Calculated properties

Within r2SCAN, ZrTaN3 (zirconium tantalum nitride) in R3c is found to have a formation energy per atom of -1.48 eV atom⁻¹.

Within an optimally tuned hybrid (PBE-based, with a spin-orbit correction), RhTeI in C2/m is found to have a calculated Eg^dir − Eg (optimally tuned hybrid) of 0.31 eV.

Within r2SCAN+rVV10, Mo2LiS4F in R-3m is found to have a bulk modulus B0 of 52 GPa.

Ba3Mn9Sb2As6 in I4mm was studied in r2SCAN+rVV10, where its magnetization M equals 0.25 Bohr magnetons per atom.

When Sn (grey, Fd-3m) is measured, the formation enthalpy is -2.09 kJ/mol, or -0.0217 eV/atom (298 K, relative to white Sn). Within PBE, Sn in P6122 is found to have a formation energy per atom of 0.03 eV atom⁻¹.

Experiment gives BaWO4 (I41/a) a formation enthalpy of -1703 kJ/mol (298 K). Within PBE, BaWO4 in P3121 is found to have a formation energy per atom of -2.60 eV atom⁻¹.

Within r2SCAN, the Mn-Pt-Ga compound Mn6Pt9Ga4 in P-4m2 (remark: the magnetic order is undecided) is found to have a largest local moment of 4.07 μ_B, a Js of 0.00 T, a magnitude of the spin polarization at the Fermi level of 0.0 % and a lowest energy among non-FM spin configurations, referenced to FM of -50 meV per magnetic atom.

Within r2SCAN+rVV10, the Rb-Au-Bi compound Rb2AuBi in Cmcm is found to have a magnetization M of 0.00 Bohr magnetons per atom.

YCo3Si (yttrium cobalt silicide) in P4mm was studied in r2SCAN, where its magnetization M equals 0.00 Bohr magnetons per atom.

Within r2SCAN, alpha-VBiPbO5 is found to have a formation energy per atom of -1.95 eV atom⁻¹.

Within PBE, Cs2SnF6 (cesium tin fluoride) in P-3m1 is found to have an atomic volume of 20.9 Å^3/atom.

POI2Br in P-1 was studied in rev-vdW-DF2, where its formation energy per atom equals -0.58 eV atom⁻¹.

Within r2SCAN, the Nd-Cu-Cd compound Nd2Cu2Cd in Cmmm is found to have a formation energy per atom of -0.28 eV atom⁻¹.

SrCs2ICl3 in P4/nmm was studied in r2SCAN+rVV10, where its crystallographic density Dx equals 3.41 g/cm^3, its energy relative to the most stable decomposition products equals 37 meV atom⁻¹ and its crystal binding energy relative to isolated atoms equals 3.69 eV atom⁻¹.

Within r2SCAN+rVV10, Rb3Mo2I9 (rubidium molybdenum iodide) in R3m is found to have a crystallographic density Dx of 4.71 g/cm^3 and a crystal binding energy relative to isolated atoms of 2.90 eV atom⁻¹.

La2CeNiO6 (lanthanum cerium nickel oxide) in P4/mmm was studied in PBE, where its calculated bandgap equals 0.00 eV.

Within r2SCAN, GdTe2 (gadolinium telluride) in Pbcm is found to have a lowest energy among non-FM spin configurations, referenced to FM of -1.1 meV per magnetic atom.

YNaI2Br2 in P2/m was studied in PBE, where its crystallographic density Dx equals 2.68 g/cm^3, its energy relative to the most stable decomposition products equals 24 meV atom⁻¹ and its crystal binding energy relative to isolated atoms equals 3.36 eV atom⁻¹.

Co2VO4 (cobalt vanadium oxide) in R3m was studied in r2SCAN, where its crystallographic density Dx equals 5.38 g/cm^3, its crystal binding energy relative to isolated atoms equals 5.40 eV atom⁻¹ and its electronic density of states at the Fermi level N(EF) equals 0.346 per eV per atom.

Nd2O2I in I4/mmm was studied in r2SCAN, where its crystallographic density Dx equals 6.82 g/cm^3 and its energy relative to the most stable decomposition products equals 43 meV atom⁻¹.

Bi2PdO2S2 in Immm was studied in HSE06, where its formation energy per atom equals -0.77 eV atom⁻¹.

TaHS2 in P3m1 was studied in PBE, where its calculated difference between the minimum direct gap and the fundamental band gap of the freestanding monolayer equals 0.30 eV, its monolayer ionization potential equals 3.85 eV, its work function difference ΔΦ between the two faces of a free-standing layer equals 3.64 eV, its calculated bulk-to-monolayer band-gap widening equals 0.58 eV and its net magnetic moment per unit area of a freestanding monolayer equals 0 μB per nm².

Cs3Au3P2 (cesium gold phosphide) in R-3m was studied in HSE06, where its calculated smallest direct band-gap energy Eg,dir equals 1.91 eV.

LiFe3O6 (lithium iron oxide) in R3 was studied in PBE+U, where its crystallographic density Dx equals 4.46 g/cm^3.

Ti3WC4 (titanium tungsten carbide) in Pm-3m was studied in r2SCAN, where its formation energy per atom equals -0.78 eV atom⁻¹.

Within HSE06, CsTaS3 (cesium tantalum sulfide) in Cmc21 is found to have a calculated smallest direct band-gap energy Eg,dir of 1.28 eV.

Within r2SCAN, Pb2Fe5O9 (lead iron oxide) in P-3m1 is found to have an atomic volume of 14.1 Å^3/atom.

PdGeO3 in Pmma was studied in HSE06, where its calculated bandgap equals 2.80 eV.

CsLa2I5 in P4/mbm was studied in r2SCAN+rVV10, where its magnetization M equals 0.00 Bohr magnetons per atom.

rock-salt GdO was studied in r2SCAN, where its formation energy per atom equals -2.96 eV atom⁻¹.

Experiment gives Sc2S3 (Fddd) a band gap of 2.53 eV (powder, diffuse reflection spectroscopy). Within r2SCAN, Sc2S3 (scandium sulfide) in Immm is found to have a calculated smallest direct band-gap energy Eg,dir of 1.99 eV.

Na3Cr4F12 (sodium chromium fluoride) in R-3 was studied in r2SCAN+U+rVV10, where its magnetization M equals 0.79 Bohr magnetons per atom.